1. tetragonal ordered PbS0.5Se0.5 (space group I4_1/amd, no. 141), at 2 gigapascals: r2SCAN+rVV10 mean atomic volume 27 Å3/atom
2. cassiterite (O2Sn), (100)-plane biaxial strain: -0.75%: PET-OMat-S+D3(BJ) (machine-learned potential) mean atomic volume 12 Å3/atom; vs measured: unstrained O2Sn (P42/mnm): volume 11.92 Å³/atom (diffraction)